Within r2SCANh, h-yttrium indium oxide (remark: of the electrons alone, at long wavelengths) is found to have a n of 1.96 and a Δn of 0.0262.
bismuth oxyselenide (space group I4/mmm) (using the r²SCAN-relaxed structure) was studied in r2SCAN with independent particles and r2SCAN's gap (remark: at long wavelengths), where its n equals 3.30 and its Δn equals 0.362.
Experimentally, CaWO4 (I41/a) has a refractive index of 1.94 (at 420 nm) and a size of the birefringence of 0.016 (scheelite, single crystal, at 589 nm). Within DFT-LDA, CaWO4 (space group I41/a) (remark: of the electrons alone, at long wavelengths) is found to have a n of 2.02 and a Δn of 0.0242.
Sr₅Nb₄O₁₅ (space group P3̄c1) (geometry optimized at the r²SCAN+rVV10 level) was studied in r²SCAN (remark: of the electrons alone, at long wavelengths), where its n equals 2.12 and its Δn equals 0.139.
Experiment gives TlBr (Pm-3m) a refractive index of 2.37. CsCl-type TlBr (space group Pm-3m) (on the r2SCAN+rVV10 structure) was studied in r2SCAN+rVV10 with independent particles and HSE06's gap, at 589 nm, where its n equals 2.58 and its Δn equals 0.000.
Measurements on BaWO4 (I41/a) find a refractive index of 1.84. scheelite-type barium tungstate was studied in revPBE+D3 (remark: of the electrons alone, at long wavelengths), where its n equals 1.84 and its Δn equals 0.000583.
As measured, SrO (Fm-3m) has a refractive index of 1.87 (rock-salt, at 589 nm). Within r2SCAN with independent particles and r2SCAN's gap, at 589 nm, B1 strontium oxide (using the r²SCAN-relaxed structure) is found to have a n of 1.94 and a Δn of 0.000.
In experiments on AlSb (F-43m), the refractive index is 3.4 (zincblende, 300 K). AlSb (space group F-43m) (on the r2SCAN+rVV10 structure) was studied in GGA-PBEsol (remark: on the structure from r²SCAN+rVV10, of the electrons alone, at long wavelengths), where its n equals 3.44 and its Δn equals 0.000.
Mn₄Nb₂O₉ (space group P3̄c1) (r2SCAN+D3 geometry) was studied in HSE (remark: on the structure from r²SCAN+D3, of the electrons alone, at long wavelengths), where its n equals 2.17 and its Δn equals 0.0933.
Within revPBE, defect stannite HgIn₂Te₄ (remark: of the electrons alone, at long wavelengths) is found to have a n of 3.28 and a Δn of 0.0580.
rhombohedral praseodymium aluminate was studied in PBE0 (remark: of the electrons alone, at long wavelengths), where its n equals 2.02 and its Δn equals 0.0208.
Within HSE06+D3, BaGa₂Si₂O₈ (space group C2/c) (remark: of the electrons alone, at long wavelengths) is found to have a n of 1.62 and a Δn of 0.0189.
Experiment gives Mg3(BO3)2 (Pnnm) a refractive index of 1.6748 (at 589 nm, greatest principal value, 298 K). Within r²SCAN, Mg3(BO3)2 (space group Pnnm) (remark: of the electrons alone, at long wavelengths) is found to have a n of 1.66 and a Δn of 0.0187.
In experiments on MnFe2O4 (Fd-3m), the refractive index is 2.3 (jacobsite, at 589 nm). spinel MnFe2O4 (space group Fd-3m) (on the r2SCAN+U structure) was studied in r2SCAN+U with independent particles and HSE06's gap (remark: at long wavelengths), where its n equals 2.31 and its Δn equals 0.000.
BaY₂ZnO₅ (space group Pnma) (geometry optimized at the r²SCAN+rVV10 level) was studied in r²SCAN (remark: of the electrons alone, at long wavelengths), where its n equals 2.05 and its Δn equals 0.0211.
When Li2B4O7 (I41cd) is measured, the refractive index is 1.5968 (at 1100 nm, in the basal plane, 293 K) and the size of the birefringence is 0.055 (at 1014 nm). lithium tetraborate (space group I4₁cd) was studied in r2SCANh (remark: of the electrons alone, at long wavelengths), where its n equals 1.57 and its Δn equals 0.0514.
Within GGA-PBEsol, 7M-calcium pyrotantalate (remark: of the electrons alone, at long wavelengths) is found to have a n of 2.17 and a Δn of 0.0143.
In the lab, PbF2 (Fm-3m) shows a refractive index of 1.73 (cubic, at 2000 nm). Within HSEsol, PbF2 (space group Fm-3m) (remark: of the electrons alone, at long wavelengths) is found to have a n of 1.76 and a Δn of 0.000.
lanthanum magnesium titanate (space group P2₁/c) was studied in B3LYP (remark: of the electrons alone, at long wavelengths), where its n equals 2.11 and its Δn equals 0.0291.
When MgF2 (P42/mnm) is measured, the refractive index is 1.38 (at 500 nm) and the size of the birefringence is 0.012 (single crystal, green light, optically positive). rutile magnesium fluoride (using the r²SCAN-relaxed structure) was studied in HSE (remark: on the structure from r²SCAN, of the electrons alone, at long wavelengths), where its n equals 1.38 and its Δn equals 0.0122.
Experiment gives BiVO4 (phase not stated) a refractive index of 2.45 (single crystal, at 670 nm, mean refractive index). Within r2SCAN with independent particles and HSE06's gap, at 589 nm, tetragonal scheelite bismuth vanadate (space group I4₁/a) (using the r²SCAN-relaxed structure) is found to have a n of 2.61 and a Δn of 0.210.
Experiment gives DyFeO3 (Pnma) a size of the birefringence of 0.034 (orthorhombic perovskite, at 633 nm). DyFeO₃ orthoferrite was studied in GGA-PBE (remark: of the electrons alone, at long wavelengths), where its n equals 3.41 and its Δn equals 0.213.
double perovskite Ca₂AlNbO₆ was studied in HSE06+D3 (remark: of the electrons alone, at long wavelengths), where its n equals 2.00 and its Δn equals 0.0134.
In the lab, Pb5(PO4)3Cl (P63/m) shows a refractive index of 2.06 (pyromorphite, at 589 nm, single value) and a size of the birefringence of 0.012 (pyromorphite, at 589 nm). lead chlorapatite (Pb₅(PO₄)₃Cl) was studied in r²SCAN (remark: of the electrons alone, at long wavelengths), where its n equals 2.02 and its Δn equals 8.16e-05.
In the lab, PbSO4 (Pnma) shows a refractive index of 1.85 (orthorhombic, at 589 nm) and a size of the birefringence of 0.017 (anglesite, at 589 nm, gamma minus alpha). Within GGA-PBE, barite-type lead sulfate (remark: of the electrons alone, at long wavelengths) is found to have a n of 1.90 and a Δn of 0.0304.
Measurements on CoGa2O4 (spinel, Fd-3m) find a refractive index of 1.999 (single crystal, at 600 nm, ellipsometry). Within B3LYP, CoGa2O4 (space group Imma) (remark: of the electrons alone, at long wavelengths) is found to have a n of 2.00 and a Δn of 0.0229.
Within HSE, Ba2CoWO6 (space group Fm-3m) (on the r2SCAN+U structure) (remark: on the structure from r²SCAN+U, of the electrons alone, at long wavelengths) is found to have a n of 2.12 and a Δn of 0.000.
Within PBE+D3, columbite magnesium niobate (remark: of the electrons alone, at long wavelengths) is found to have a n of 2.21 and a Δn of 0.220.
Mg4Nb2O9 (space group P-3c1) was studied in r2SCAN0 (remark: of the electrons alone, at long wavelengths), where its n equals 1.87 and its Δn equals 0.0187.
In the lab, CuGaS2 (I-42d) shows a refractive index of 2.67 (chalcopyrite) and a size of the birefringence of 0.0057 (ne < no). Within GGA-PBEsol, chalcopyrite copper gallium sulfide (remark: of the electrons alone, at long wavelengths) is found to have a n of 2.98 and a Δn of 0.00179.
When RbF (Fm-3m) is measured, the refractive index is 1.396 (at 589 nm, 298 K). rock-salt rubidium fluoride (space group Fm3̄m) was studied in HSE06+D3 (remark: of the electrons alone, at long wavelengths), where its n equals 1.42 and its Δn equals 0.000.
Within BLYP, lithium zinc phosphate (space group Cc) (remark: of the electrons alone, at long wavelengths) is found to have a n of 1.62 and a Δn of 0.0111.